B2 nickel monoaluminide (Pm-3m), (111) plane strained biaxially by -0.75%; PET-MAD-S 1.6 (machine-learned potential); average volume per atom 11.6 A^3/atom [observed: unstrained NiAl (Pm-3m): volume = 11.96 Å³/atom (diffraction)]
sulvanite-type copper tantalum selenide, uniaxial strain ε = +0.8% along [111]; optB88-vdW; average volume per atom 23.4 A^3/atom
Hf4CN3 (Pm-3m); rev-vdW-DF2; average volume per atom 11.7 A^3/atom
InAs (indium arsenide), uniaxial strain ε = +0.75% along [111]; PBEsol; average volume per atom 28.4 A^3/atom [observed: unstrained InAs (F-43m): volume = 27.79 Å³/atom (diffraction)]
γ''-Ni3Nb (I4/mmm); CHGNet 0.3.0 (machine-learned potential); average volume per atom 12.4 A^3/atom [observed: volume = 12.14 Å³/atom (diffraction)]
Mg4CdO5 (I-4m2), (001) plane strained biaxially by +0.8%; r2SCAN; average volume per atom 12.7 A^3/atom
Rb2Mn6O13 (C2/m); PBE+U; average volume per atom 12.8 A^3/atom
MoTaS2Se2 (P3m1), at 1.5 gigapascals; PBE+D3(BJ); average volume per atom 18.8 A^3/atom